Calculated properties

Ti2GeSi2 in Immm, No. 71 was studied in PET-OMat-S (machine-learned potential), where its bulk modulus B0 equals 121 GPa.

Within rVV10, ZrS2 in R-3m, No. 166 (remark: without LO-TO splitting) is found to have a highest Γ-point phonon frequency of 332 cm⁻¹. Experiment gives ZrS2 (P-3m1) a highest zone-centre phonon of 335 cm⁻¹ (Raman at room temperature).

Within Tersoff (force field), BeO in P42/mnm (+2% uniaxial strain along [110], other dimensions held) (remark: doubtful: the cell isn't fully relaxed) is found to have a ΔE vs. the undeformed cell of 3.143 meV/atom and a uniaxial stress (+ tensile, − compressive) of 5.800 GPa.

Within HSE06, VZr2B4 in Immm, No. 71 is found to have a computed VBM–CBM gap of 0.00 eV.

GaNaH4 in Cmcm, No. 63 was studied in DD-RSH-CAM, where its computed VBM–CBM gap equals 7.78 eV.

Within PBEsol, ScNbS4 in P2/c is found to have an orientationally averaged effective hole mass (harmonic average) of 0.252 m₀, a Voigt–Reuss–Hill shear modulus of 16.77 GPa, a Young's modulus E in the Hill approximation of 46.79 GPa, a Voigt-Reuss-Hill Poisson ratio ν_VRH of 0.396 and a vL (polycrystal) of 5.058 km s⁻¹.

IrRb4O4 in C2/m, No. 12 was studied in PBEsol (remark: doubtful: the gap is so narrow that the bands may be inverted), where its orientationally averaged effective hole mass (harmonic average) equals 7.099 m₀.

Within v2-sregTM, Hf3Sr2O8 in C2/m, No. 12 (P = 4.5 GPa) is found to have a computed minimum vertical band gap of 4.692 eV.

SrCaI4 in P2/m was studied in SevenNet-0+D3(BJ) (machine-learned potential) (remark: without LO-TO splitting), where its highest Γ-point phonon frequency equals 170 cm⁻¹.

Within r2SCAN, WTa3 in Immm, No. 71 is found to have a bulk resistivity at room temperature of 12.0 micro-ohm cm.

MoTiSiGe3 in C2 was studied in PBEsol, where its average volume per atom equals 14.8 Å^3/atom.

Within r2SCAN, Cd2Cs2SPo2 in C2/m, No. 12 (+2% uniaxial strain parallel to [001]) is found to have an average volume per atom of 40.3 Å^3/atom.

Within PBEsol, Rh6Cu3SnSi2 in Immm is found to have a heat of formation of -0.50 eV/atom.

Within r2SCAN, Zn2Li2RbCsO4 in C222, No. 21 (+2% uniaxial deformation along [001], cell otherwise fixed) is found to have a ΔE vs. the undeformed cell of 2.303 meV/atom and a uniaxial stress (+ tensile, − compressive) of 2.490 GPa.

FeInPbF6 in P3m1, No. 156 was studied in SevenNet-0 (machine-learned potential) (remark: without LO-TO splitting), where its highest Γ-point phonon frequency equals 418 cm⁻¹.

Within MS2, NaGeP in P3m1, No. 156 is found to have an effective mass of electrons of 0.27 m₀.

Within DD-r2SCANH, WAlO4 in C2/m (-2% biaxial strain in the (001) plane) (remark: doubtful: the step to a band edge, which was taken from another method's bands, may not hold here) is found to have a computed VBM–CBM gap of 2.87 eV.

Cu2SrSe2 in P-3m1, No. 164 was studied in HSE06, where its computed VBM–CBM gap equals 1.66 eV.

Ba2SbH in P4/nmm, No. 129 was studied in PET-MAD-S 1.6 (machine-learned potential), where its lowest zone-center optical phonon frequency (negative if imaginary) equals 46.07 cm⁻¹.

Within MACE-MPA-0+D3(BJ) (machine-learned potential), Bi2SSeCl2 in Cm is found to have an average volume per atom of 29.1 Å^3/atom.

Within optB88-vdW, PtSnS2Te2 in P2/m, No. 10 (-3.6% uniaxial strain parallel to [100]) (remark: without LO-TO splitting) is found to have a highest Γ-point phonon frequency of 285 cm⁻¹.

Ga3In2N4Sb in R3m, No. 160 was studied in HSE06, where its average volume per atom equals 16.3 Å^3/atom.

Nb2AsP in Pmc21 was studied in HSE06, where its average volume per atom equals 16.9 Å^3/atom.

Within PBEsol, FeIr2Rh in I-4m2 is found to have a computed VBM–CBM gap of 0.00 eV.

Within PBEsol, Ag2SrS2 in I41/amd, No. 141 is found to have an orientationally averaged effective hole mass (harmonic average) of 0.405 m₀, a Voigt–Reuss–Hill shear modulus of 17.35 GPa, a Young's modulus E in the Hill approximation of 46.04 GPa, an elastic tensor component C11 of 70.37 GPa and an elastic tensor component C12 of 14.77 GPa.

Within PBEsol, CoPdAgIn in Pmmm (remark: doubtful: it relaxed to a cell whose proportions differ from the given one's by over 8%) is found to have a Voigt-Reuss-Hill Poisson ratio ν_VRH of 0.355, a vL (polycrystal) of 4.457 km s⁻¹, an isotropic aggregate VS of 2.115 km s⁻¹ and a ΘD (elastic) of 285.5 K.

Cu2Y2Zn2As3P in Cm, No. 8 was studied in PBEsol, where its bulk modulus B0 equals 92 GPa.

Within PBEsol, ZnCd2SeTe2 in C222, No. 21 is found to have a DOS near EF (about ±0.2 eV) of 0.017 states/eV per atom.

Within LDA, Al3Rh2Mn in P4/mmm, No. 123 (+1% isotropic strain within the (110) plane) is found to have a total magnetic moment per atom of 0.36 μB/atom.

Within HISS, InCuY2 in Fm-3m, No. 225 is found to have a bulk modulus B0 of 67 GPa.

SnCu in P21/m, No. 11 was studied in PET-OMat-S (machine-learned potential), where its lowest zone-center optical phonon frequency (negative if imaginary) equals 76.07 cm⁻¹.

Within PBEsol, B2Ga2Al3P7 in R3m, No. 160 (using the B2Ga2Al3As7 cell parameters) (remark: without LO-TO splitting) is found to have a highest Γ-point phonon frequency of 646 cm⁻¹.